Simulation summary

| compound | space group | system | functional | calculated band gap [eV] | experiment |
|---|---|---|---|---|---|
| Al8P5Bi3 | #6 | - | evGW0@r2SCAN | 0.48 | - |
| W2C(11-20) | #162 | 10.4 Å film | r2SCAN+SOC | 0.00 | bulk W2C (orthorhombic, Pbcn): band gap 0 eV (metallic, no gap) |
| WB2(11-20) | #166 | 6.0 Å film | HSE06 | 0.00 | bulk WB2 (P63/mmc): band gap 0 eV (metallic, no gap) |
| Ni3Si4(0 0 1) | #12 | 4.5 Å film | HSE06 | 0.00 | - |
| BaMg2As2 | I4/mmm | (100) surface, 8.6 Å film | HISS+SOC | 1.08 | - |
| BaMgS2(1 0 0) | #59 | 12.5 Å film | HISS | 3.93 | - |
| BaRhPdSb2(1 0 0) | #129 | 7.0 Å film | HISS | 0.00 | - |
| Ti3Pd3Ge2Si | #189 | - | r2SCAN-L | 0.00 | - |
| Li2NbF6(10-10) | #162 | 17.1 Å film | HSE06 | 0.00 | - |
| CaSe | #194 | - | r2SCAN0 | 3.53 | CaSe (NaCl type, Fm-3m): band gap 3.85 eV (single crystal, 2 K, indirect, X conduction band to Gamma valence band) |
| Y2Sc3GaN6 | C2/m | - | HISS | 1.94 | - |
| MnCo3Ni4Al8 | #139 | - | PBEsol | 0.00 | - |